We ran PET-OMat-S (machine-learned potential) on Pd$_4$SnPbGe$_2$ (space group Pm, no. 6) (m/n superlattice, m = 1, n = 1) and found that its K$_0$ is 103 GPa. We ran rev-vdW-DF2 on WMoSe$_2$Te$_2$ (space group P3m1, no. 156) and found that its cell parameter a is 3.418 angstrom, its c-axis lattice parameter is 13.53 angstrom, its volumetric mass density is 8.405 g/cm^3, its average nearest-neighbor distance is 2.613 angstrom and its Te–neighbour distance averaged over the 3 closest atoms is 2.726 angstrom. When Sc$_2$TaNbO$_8$ (space group P$\bar{1}$, no. 2) (m/n superlattice, m = 2, n = 2) is calculated with DFT-LDA, the volumetric mass density is 6.110 g/cm^3, the cell parameter a is 4.758 angstrom, the b is 5.593 angstrom, the c-axis lattice parameter is 10.05 angstrom, the Ta–neighbour distance averaged over the 6 closest atoms is 1.982 angstrom and the Nb–neighbour distance averaged over the 6 closest atoms is 1.982 angstrom. When ZrSnSe2S2 (space group P2/m) (4 + 4 superlattice) is calculated with PBE+D3(BJ), the S–neighbour distance averaged over the 3 closest atoms is 2.594 angstrom and the Se–neighbour distance averaged over the 3 closest atoms is 2.705 angstrom. We ran PBE+D3(BJ) on a sheet of MoSSe (two layers, parallel, S over Se) and found that its cell parameter a is 3.214 angstrom, its average nearest-neighbor distance is 2.446 angstrom, its height difference Δz between the highest and lowest atoms is 10.07 angstrom and its center-to-center interlayer distance is 6.824 angstrom. When Li2Mg2BiAs (space group P21/m) (2 + 2 superlattice) is calculated with GGA-PBE (remark: doubtful: it includes the strain energy of another functional's geometry), the formation energy per atom is -0.52 eV/atom. When Zr$_2$Ta$_2$Si$_3$Ge (space group Pm, no. 6) is calculated with PET-MAD-S 1.6 (machine-learned potential), the average volume per atom is 17.3 Å3/atom. We ran HSE on MnPtSe$_2$ (space group Pmma, no. 51) and found that its theoretical energy gap is 0.00 eV. We ran GFN1-xTB (tight binding) on Ga$_2$AlInP$_4$ (space group P222$_1$, no. 17) (m/n superlattice, m = 2, n = 2) and found that its average volume per atom is 22.9 Å3/atom. When HfZrTi$_2$Nb$_2$N$_6$ (space group P3m1, no. 156) (m/n superlattice, m = 2, n = 2) is calculated with AM05, the formation energy per atom is -1.79 eV/atom. When rutile SnO$_2$ (space group P4$_2$/mnm, no. 136) is calculated with GGA-PBEsol, the average volume per atom is 12.2 Å3/atom. Measurements on SnO2 (P42/mnm) find a volume of 11.91 Å³/atom (diffraction). We ran revPBE+D3(BJ) on an isolated sheet of Sb$_2$Se$_3$ (parallel bilayer, Se-on-Sb stacking) and found that its conduction band minimum below the vacuum level is 4.70 eV.